First-principles data

According to AM05, GeSi5 in Pmma (at 4.5 GPa) has a calculated minimum direct energy gap of 0.522 eV.

At the r²SCAN level, ordered Sr0.5Ca0.5TiO3 in Cmmm (+2% biaxial strain in the (001) plane) shows a calculated minimum direct energy gap of 2.429 eV.

At the RPBE+D3 level, cubic perovskite AlLaO3 (-2% biaxial strain in the (111) plane) shows a calculated minimum direct energy gap of 3.614 eV. When unstrained AlLaO3 (R-3c) is measured, the band gap is 5.6 eV (single crystal, optical measurement).

According to HSE06@PBE, GeSi2N4 in Imma (+2.25% shear strain between [010] and [001]) has a calculated minimum direct energy gap of 3.111 eV.

At the LDA level, K2AgCl3 in P-3m1 shows a calculated minimum direct energy gap of 2.693 eV.

At the GGA-PBEsol level, ordered Ga0.5Al0.5N in P3m1 shows a calculated minimum direct energy gap of 2.590 eV.

At the HSE06@PBE level, double perovskite WCa3O6 (-0.8% biaxial strain in the (001) plane) shows a calculated minimum direct energy gap of 5.199 eV.

According to GGA-PBE, Ga2YN3 in P-3m1 has a calculated minimum direct energy gap of 1.389 eV.

According to HSE06+D3(BJ), ordered Cd0.5Zn0.5O in R3m has a calculated minimum direct energy gap of 1.378 eV.

At the HSE06 level, SrSc2SnO6 in R32 shows a calculated minimum direct energy gap of 2.895 eV.

At the revPBE level, wurtzite MgTe in P63mc (-0.5% biaxial strain in the (0001) plane) shows a calculated minimum direct energy gap of 2.546 eV. When unstrained MgTe (β, wurtzite, P63mc) is measured, the band gap is 3.49 eV (direct).

According to PBE0, ScGa2In3N6 in C2/m has a calculated minimum direct energy gap of 3.312 eV.

According to HSEsol, TiO2 in P3221 (on the lattice of GeO2) has a calculated minimum direct energy gap of 5.278 eV. Measurements on unstrained TiO2 (anatase, I41/amd) find a smallest direct gap of 3.5 eV.

At the HSE06@PBE level, ordered Sn0.5Si0.5O2 in C2 (-2% uniaxial strain along [001]) shows a calculated minimum direct energy gap of 4.681 eV.

According to LDA, HfCl4 in P2/c (+1.5% biaxial strain in the (001) plane) has a calculated minimum direct energy gap of 3.836 eV.

At the r2SCAN+rVV10 level, MoO3-II in P21/m shows a calculated minimum direct energy gap of 3.198 eV. In the lab, MoO3 (orthorhombic alpha-MoO3, Pnma) shows a smallest direct gap of 3.2 eV (nanostructure, diffuse reflectance spectroscopy).

According to r²SCAN, AlScO3 in R3c has a calculated minimum direct energy gap of 5.343 eV.

According to PBEsol+SOC, Li3SbTe3S in R3m has a calculated minimum direct energy gap of 0.292 eV.

According to r2SCAN+D3(BJ), ordered GaSe0.625S0.375 in Cm has a calculated minimum direct energy gap of 1.708 eV.

At the PBE0 level, ordered Ba0.5Sr0.5TiO3 in Imm2 shows a calculated minimum direct energy gap of 4.179 eV. Experimentally, Ba0.5Sr0.5TiO3 (alloy, Pm-3m) has a smallest direct gap of 3.96 eV (film, optical transmittance).

At the GGA-PBE level, Ag6SiWO8 in R3 shows a calculated minimum direct energy gap of 0.817 eV.

According to GW (G₀W₀@PBE), wurtzite ZnO in P63mc has a calculated minimum direct energy gap of 1.892 eV. Experiment gives it a band gap of 3.2 eV (bulk).

At the PBE0@PBE level, AlLuO3 in I4/mcm shows a calculated minimum direct energy gap of 6.602 eV.

At the AM05 level, a 2D slab of MoSeTe (+0.75% biaxial strain in its plane) (remark: doubtful: the gap is so narrow that the bands may be crossed or inverted) shows a calculated minimum direct energy gap of 0.234 eV.

According to PBE0, YAlN2 in P3m1 has a calculated minimum direct energy gap of 4.338 eV.

According to HSE06@PBE, ordered AlTe0.5Se0.25S0.25 in Pm (+0.5% biaxial strain in the (100) plane) has a calculated minimum direct energy gap of 2.134 eV.

According to HSE06@PBE, ZrHf2S5Se in P3m1 (-1.5% biaxial strain in the (0001) plane) has a calculated minimum direct energy gap of 2.112 eV.

According to PBE0, ScInN2 in P3m1 has a calculated minimum direct energy gap of 2.955 eV.

At the HSE06@PBE level, ordered Hf0.75Zr0.25O2 in Amm2 (+1.6% uniaxial strain along [100], other dimensions held) shows a calculated minimum direct energy gap of 6.381 eV.

According to PBE0, InTe in P-6m2 has a calculated minimum direct energy gap of 1.411 eV. Measurements on InTe (I4/mcm) find a band gap of 0.22 eV (polycrystal, optical absorption).

According to PBE+D3(BJ), Zn3Sn2O5 in Imm2 has a calculated minimum direct energy gap of 1.043 eV.

At the GW (G₀W₀@PBE) level, InSc3N4 in P-6m2 (+2.25% shear strain between [11-20] and [0001]) shows a calculated minimum direct energy gap of 1.795 eV.